We ran GGA-PBEsol on the Fe-Pt-Ni compound Fe6PtNi in P4/mmm (-2% biaxial strain parallel to (001)) and found that its unit cell dimension a is 3.819 Å, its c is 6.453 Å, its ρ is 10.39 g/cm^3, its ⟨d_NN⟩ is 2.472 Å, its shortest Fe nearest-neighbour distance is 2.443 Å and its first-shell Fe bond distance (max.) is 3.226 Å.
We ran GGA-PBE on tetradymite-type Sb2SeTe2 (-0.8% biaxial strain parallel to (0001)) and found that its calculated E_gap is 0.00 eV. As measured, unstrained Sb2SeTe2 (R-3m) has a band gap of 0.34 eV (296 K, optical transmission).
We ran SevenNet-l3i5+D3(BJ) (machine-learned potential) on Li2GaAlGe2 in R3m and found that its lowest optical phonon frequency at Γ (imaginary shown as negative) is 74.88 cm⁻¹.
We ran PBE+D3(BJ) on ZrTiSe4 (zirconium titanium selenide) in P2/m (+0.5% biaxial strain parallel to (100)) and found that its N(E) within ~0.2 eV of E_F is 0.207 states/eV per atom, its E(ε) − E(0) is 0.355 meV/atom and its average of the two in-plane principal stresses (tension taken as positive) is 0.630 GPa.
When Se5TaTe3W3 in Pm (under uniaxial strain of +1.5% in the [100] direction) is calculated with PBE+D3(BJ) (remark: doubtful: the cell may not be fully relaxed), the N(E) within ~0.4 eV of E_F is 0.300 states/eV per atom, the E(ε) − E(0) is 2.544 meV/atom and the stress along the uniaxial loading direction (positive for tension) is 2.131 GPa.
When a free-standing 2D crystal of PdTe2 (palladium telluride) (+1% in-plane biaxial strain) is calculated with GGA-PBEsol, the calculated E_gap is 1.26 eV.
When BaCaMg4P4 (barium calcium magnesium phosphide) in P2/m ((100)-plane biaxial strain: +3%, cell clamped out of plane) is calculated with GGA-PBEsol, the calculated E_gap is 1.09 eV.
We ran PBE+D3(BJ) on 1T-HfSe2 in P-3m1 (-3% biaxial strain in the (0001) plane) and found that its (0001) out-of-plane strain is 1.132 %.
When Pb2ZrTiO6 (lead zirconium titanium oxide) in P4/mmm is calculated with GGA-PBE (remark: without LO-TO splitting), the ω_max(Γ) is 707 cm⁻¹.
We ran optB86b-vdW on V2Te3 in R-3 (+1% biaxial strain in the (0001) plane) and found that its total magnetic moment per atom is 0.81 μB per atom.
When WReSe4 (tungsten rhenium selenide) in P-6m2 (at a pressure of 3 GPa) is calculated with PBE+D3(BJ), the unit cell dimension a is 3.225 Å, the c is 12.41 Å, the ρ is 10.19 g/cm^3, the ⟨d_NN⟩ is 2.522 Å, the shortest W nearest-neighbour distance is 2.524 Å and the first-shell W bond distance (max.) is 2.524 Å.
When 4H-Cu in P63/mmc is calculated with GGA-PBE, the N(E) within ~0.2 eV of E_F is 0.313 states/eV per atom and the mean Fermi velocity ⟨v_F⟩ is 10.21 10⁵ m/s.